Calculated properties

We ran DFT-r2SCAN on Rb3WO3F3 (space group R3, rhombohedral) (+1.5% shear deformation between [1-100] and [11-20]) and found that its mean NN distance is 2.176 Å, its d_min(F–first shell) is 2.086 Å and its longest F–X distance (X = first-shell neighbor) is 2.092 Å.
We ran DFT-HSE06 on ErGeS (space group P4/nmm, tetragonal) and found that its net magnetic moment μ is 1.0 μB per atom.
When BiSb3STe5 (space group Pm, monoclinic) is calculated with r2SCAN+D3(BJ), the unit-cell parameter a is 7.346 Å, the lattice parameter b is 4.237 Å, the cell parameter along the c axis is 10.56 Å, the ρ is 6.446 g/cm^3, the mean NN distance is 2.919 Å and the lattice parameter β (conventional cell) is 102.7 degrees.
In experiments on TiO2 (Pbcn), the optical gap is 3.18 eV (nanostructure, roughly, taken as an indirect gap, at an unstated temperature, by EELS and diffuse reflectance, on a nanocrystalline powder). We ran DFT-HSE06 on titanium dioxide-II (space group Pbcn, orthorhombic) (+3.6% shear deformation between [001] and [100]) and found that its computed electronic band gap is 4.2 eV.
When Si3GeC6 (space group Cm, monoclinic) ((100) in-plane biaxial strain of -0.75%) is calculated with DFT-HSE06, the longest C–X distance (X = first-shell neighbor) is 1.904 Å and the strain component in the direction normal to (100) is 0.317 %.
We ran DFT-HSE06 on SnSeS4 (space group P2/m) and found that its computed minimum vertical band gap is 2.045 eV.
When FePd2Cu (space group P4/mmm, tetragonal) is calculated with DFT-r2SCAN, the V/N is 14 A^3/atom.
We ran DFT (LDA) on B5N4Sb (space group Imm2, orthorhombic) and found that its DOS within ~0.2 eV of EF is 0.182 states/eV per atom.
We ran DFT-r2SCAN on Cd2Zn3S2Te3 (space group R3m, rhombohedral) ((0001) in-plane biaxial strain of +1.6%) and found that its wavenumber of the lowest-lying optical phonon at the Brillouin zone centre (negative if imaginary) is 25.67 cm⁻¹.
We ran r2SCAN+rVV10 on Sr2Mg2HfScAu4 (space group C222, orthorhombic) and found that its DOS within ~0.2 eV of EF is 0.865 states/eV per atom.
When LiSr2AuO4 (space group P4/mmm, tetragonal) is calculated with optB86b-vdW (remark: without LO-TO splitting), the highest optical phonon frequency at Γ is 609 cm⁻¹.
We ran DFT-PBEsol on TiWP2 (space group P-3m1, trigonal) and found that its electron-phonon resistivity at 300 K is 30 μΩ·cm.
We ran MVS on CsRbLi4As2 (space group Pmm2) and found that its computed electronic band gap is 1.5 eV.
When BaAlAs2O8 (space group P-3m1, trigonal) is calculated with MACE-MPA-0 (machine-learned potential) (remark: without LO-TO splitting), the highest optical phonon frequency at Γ is 870 cm⁻¹.
We ran WC on TaMnIrRh (space group Pmmm, orthorhombic) and found that its DOS within ~0.4 eV of EF is 0.781 states/eV per atom, its DOS spin polarization near EF is -26.07 % and its maximum local spin moment is 2.140 μ_B.
When HfZr2Cu (space group P4/mmm) (-0.8% biaxial strain in the (001) plane) is calculated with DFT-HSE06, the DOS within ~0.2 eV of EF is 0.545 states/eV per atom, the mean magnitude of the group velocity on the Fermi surface is 3.203 10⁵ m/s, the energy relative to the unstrained structure is 1.122 meV per atom and the mean biaxial stress (tension positive) is -1.304 GPa.
In the lab, NaH (Fm-3m) shows a highest zone-centre phonon of 500.3 cm⁻¹ (powder, zone-centre TO phonon). We ran DFT-PBEsol on B1 sodium hydride (remark: without LO-TO splitting) and found that its highest optical phonon frequency at Γ is 522 cm⁻¹.
We ran DFT-HSE06 on ZrIrCoAl (space group F-43m, cubic) and found that its wavenumber of the lowest-lying optical phonon at the Brillouin zone centre (negative if imaginary) is 166.4 cm⁻¹.
When La3Bi6SbAs2 (space group C2/m, monoclinic) is calculated with DFT-r2SCAN, the DOS within ~0.4 eV of EF is 0.545 states/eV per atom.
We ran PBEsol+SOC on CoPb2I6 (space group C2/m, monoclinic) and found that its computed electronic band gap is 0.0 eV.
We ran vdW-DF-cx on MoV2S6 (space group R-3, rhombohedral) (lattice parameters set to MoSn2S6 values) and found that its net magnetic moment μ is 0.4 μB per atom.
We ran vdW-DF-C09 on PdNi2Ge4 (space group R-3m, rhombohedral) ((0001) in-plane biaxial strain of +4.5%) and found that its DOS within ~0.2 eV of EF is 0.382 states/eV per atom.
We ran DFT-r2SCAN on In4BiSb3 (space group P-43m) and found that its B0 is 42 GPa.
When MgCd3Te3Se (space group Pm, monoclinic) is calculated with r2SCANh+SOC, the computed electronic band gap is 1.6 eV.
We ran PET-OMat-S (machine-learned potential) on InNiSn (space group P42/mmc, tetragonal) and found that its wavenumber of the lowest-lying optical phonon at the Brillouin zone centre (negative if imaginary) is 23.95 cm⁻¹.
We ran DFT-PBEsol on calcium nickel nitride (CaNiN) (space group P42/mmc, tetragonal) and found that its DOS within ~0.2 eV of EF is 0.447 states/eV per atom.
We ran r2SCAN0 on In4SnO8 (space group C2/m, monoclinic) and found that its computed electronic band gap is 3.8 eV.
When ZrMo2SiC4 (space group P3m1, trigonal) (+1% biaxial (10-10) strain at constant perpendicular cell length) is calculated with DFT (LDA), the DOS within ~0.2 eV of EF is 0.357 states/eV per atom.
We ran r2SCAN+D3(BJ) on GeAlSbSe (space group P3m1) (remark: without LO-TO splitting) and found that its highest optical phonon frequency at Γ is 400 cm⁻¹.
When ZrIn2Ga (space group P4/mmm, tetragonal) is calculated with DFT-r2SCAN, the computed electronic band gap is 0.0 eV.
We ran DFT-r2SCAN on HfZrO (space group P3m1, trigonal) (+2.4% shear deformation between [0001] and [1-100]) and found that its DOS within ~0.2 eV of EF is 0.248 states/eV per atom, its mean magnitude of the group velocity on the Fermi surface is 6.174 10⁵ m/s, its Drude plasma energy ħω_p averaged over directions is 4.221 eV, its orientationally averaged ρλ figure of merit is 18.70 10⁻¹⁶ Ω m², its energy relative to the unstrained structure is 3.152 meV per atom and its shearing stress (τ) is 2.660 GPa.
When TiRu3C2N2 (space group I4/mmm, tetragonal) is calculated with DFT-PBEsol, the DOS within ~0.2 eV of EF is 0.948 states/eV per atom.